First-principles data

| Formula | Symmetry | System | expt. | Method | Remark | Result |
|---|---|---|---|---|---|---|
| Sr2Ti3O8 | C2/m | Ta(Ti) (site 2 of 2), 1/6 substitution | - | DFT (PBEsol) | - | theoretical largest spacing between adjacent energy levels near the Fermi level 2.966 eV; theoretical gap between the highest occupied and lowest unoccupied levels 0.000 eV |
| AgZn2GaSe4 | Pm | Sn(Ga), 1/4 substitution | - | HSE06 hybrid DFT | doubtful: the moment doesn't fit the electron count, so bands are partly filled on this k-mesh | theoretical largest spacing between adjacent energy levels near the Fermi level 0.686 eV; theoretical gap between the highest occupied and lowest unoccupied levels 0.000 eV; net spin magnetization integrated over the cell 0.750 Bohr magnetons; maximum atom-resolved spin moment 0.155 Bohr magnetons |
| PbSe2 | I4/mcm | Hf substituting for Pb, 1 in 8 | - | r2SCAN meta-GGA | - | theoretical largest spacing between adjacent energy levels near the Fermi level 0.291 eV; theoretical gap between the highest occupied and lowest unoccupied levels 0.000 eV |
| In4Al2P5As | Pmm2 | Ga(Al) (site 1 of 2), 1/4 substitution | - | HSEsol | doubtful | theoretical largest spacing between adjacent energy levels near the Fermi level 1.524 eV |
| FeSi2 | Cmce | Zn substituting for Si (site 1 of 2), 1 in 16 | undoped FeSi2 (orthorhombic β, Cmce): band gap 0.85 eV (298 K, direct) | vdW-DF2 | doubtful: the moment doesn't fit the electron count, so bands are partly filled on this k-mesh | theoretical largest spacing between adjacent energy levels near the Fermi level 0.331 eV; theoretical gap between the highest occupied and lowest unoccupied levels 0.000 eV |
| GeS | - | N substituting for S in a sheet, 11.1% N | - | HSE06 hybrid DFT | doubtful: a missing or small moment may come from starting with too little spin, or none | theoretical largest spacing between adjacent energy levels near the Fermi level 2.361 eV; theoretical gap between the highest occupied and lowest unoccupied levels 0.000 eV |
| FrCdCl3 | P6_3/mmc | Se(Cl), 1/18 substitution | - | HSE06 hybrid DFT | - | theoretical largest spacing between adjacent energy levels near the Fermi level 2.422 eV; theoretical gap between the highest occupied and lowest unoccupied levels 1.707 eV; net spin magnetization integrated over the cell 1 Bohr magnetons; maximum atom-resolved spin moment 0.544 Bohr magnetons |
| CaIrO3-type magnesium metagermanate | - | vanadium substituting for Ge, 1/6 substitution | undoped MgGeO3 (Pbca): optical gap 5.68 eV (polycrystal, 295 K, diffuse reflectance) | GW (G₀W₀@r²SCAN) | - | theoretical largest spacing between adjacent energy levels near the Fermi level 2.512 eV; theoretical gap between the highest occupied and lowest unoccupied levels 2.512 eV |
| PbCdSn2Se4 | P-1 | - | - | r²SCAN+rVV10+SOC | - | theoretical largest spacing between adjacent energy levels near the Fermi level 0.401 eV; theoretical gap between the highest occupied and lowest unoccupied levels 0.401 eV |
| KIBr2 | R-3m | - | - | HSE06 hybrid DFT | - | theoretical largest spacing between adjacent energy levels near the Fermi level 3.038 eV; theoretical gap between the highest occupied and lowest unoccupied levels 3.038 eV |
| BeCd3Zn2Te6 | P1 | - | - | r2SCAN meta-GGA | - | theoretical largest spacing between adjacent energy levels near the Fermi level 1.712 eV; theoretical gap between the highest occupied and lowest unoccupied levels 1.712 eV |
| rutile GeO2 | P42/mnm | H substituting for O, 1 in 16 | undoped GeO2 (rutile, P42/mnm): band gap 4.68 eV (10 K, optical absorption) | mTASK | - | theoretical largest spacing between adjacent energy levels near the Fermi level 3.679 eV; theoretical gap between the highest occupied and lowest unoccupied levels 0.000 eV |
| Ag3PSe4 | Pmn2_1 | Fe(P), 1/4 substitution | - | HSE06 hybrid DFT | - | theoretical largest spacing between adjacent energy levels near the Fermi level 1.152 eV; theoretical gap between the highest occupied and lowest unoccupied levels 0.000 eV; net spin magnetization integrated over the cell 3 Bohr magnetons; maximum atom-resolved spin moment 3.473 Bohr magnetons |
| B3N2P | C222 | - | - | DFT-LDA | - | theoretical largest spacing between adjacent energy levels near the Fermi level 1.353 eV; theoretical gap between the highest occupied and lowest unoccupied levels 1.353 eV |
| InAl3P3As | Pmm2 | - | - | WC | - | theoretical largest spacing between adjacent energy levels near the Fermi level 1.283 eV; theoretical gap between the highest occupied and lowest unoccupied levels 1.283 eV |
| molybdenite (molybdenum disulfide) | P6_3/mmc | Cu(Mo), 12.5% Cu doping | - | DD-PBE0 | - | theoretical largest spacing between adjacent energy levels near the Fermi level 0.205 eV; theoretical gap between the highest occupied and lowest unoccupied levels 0.000 eV; maximum atom-resolved spin moment 0.116 Bohr magnetons |